## Bi2Sb2Se3Te3 in Pm
PET-OMAD-S+D3(BJ) (machine-learned potential) results
V/N: 28.0 Å³ per atom

## alpha-AlHO2(010) slab, thickness t = 4.3 Å
PBEsol results
theoretical Eg^dir: 3.879 eV

## AgAl in #187, neutral Al-on-Ag antisite defect (Al(Ag)), periodic cell with 36 atoms
PBE results
D(E) averaged from about 0.4 eV below to about 0.4 eV above EF: 0.291 states/eV per atom

## InGaAsSb in P3m1, (11-20) surface, 6.4 Å film
PBEsol results
electron affinity (EA): 4.49 eV

## 1T-TiSSe in P3m1
rev-vdW-DF2 results
formation energy: -1.32 eV atom⁻¹

## Al2As2GaIn3Sb4 in #5
MACE-MPA-0 (machine-learned potential) results
remark: doubtful: the cell and its end members may not have kept one structure
formation energy referenced to the F222 phases of In2AlAsSb2 and Ga2AlAsSb2: 3.067 meV per atom

## Li3Cl2I in I4/mmm, (110) surface, 13.7 Å film
r2SCAN results
film thickness (nucleus to nucleus): 12.01 Å

## C3Si4Sn in #6
PBEsol results
theoretical density: 4.127 g/cc
mean nearest-neighbour distance: 1.869 Å
lattice parameter a: 6.089 Å
b lattice parameter: 2.806 Å
lattice parameter c: 6.325 Å
lattice angle β of the conventional cell: 96.00 degrees

## Se3Zr in #11
r2SCAN+D3(BJ) results
lattice parameter a: 5.426 Å
b lattice parameter: 3.759 Å
lattice parameter c: 9.474 Å
theoretical density: 5.688 g/cc
mean nearest-neighbour distance: 2.540 Å
lattice angle β of the conventional cell: 97.45 degrees
measured: a = 5.415, b = 3.753 Å (monoclinic quasi-1D Se3Zr, 300 K, powder XRD, on the paper's own axes)

## 6H-Ba3LiO9Ru2, neutral Ba vacancy (V(Ba)) (site 2 of 2), periodic cell with 30 atoms
PBE results
remark: not the ground state; doubtful
mean outward relaxation of the nearest neighbours around the defect: 0.030 Å
largest displacement magnitude among host-lattice atoms: 0.278 Å

## Ru2TaTi(110) slab in #123, thickness t = 8.7 Å
PBEsol results
E_surf: 2.54 J/m^2

## ordered Ba0.5Sr0.5ZnOS in #38
PBEsol results
directionally averaged hole effective mass (harmonic mean): 0.642 m_e
shear modulus (VRH average): 39.78 GPa
Hill Young's modulus EH: 100.4 GPa
frequency of the highest optical mode at Γ in the computed cell: 613.4 cm^-1
formation energy referenced to the Cmcm phases of SrZnOS and BaZnOS: 4.722 meV per atom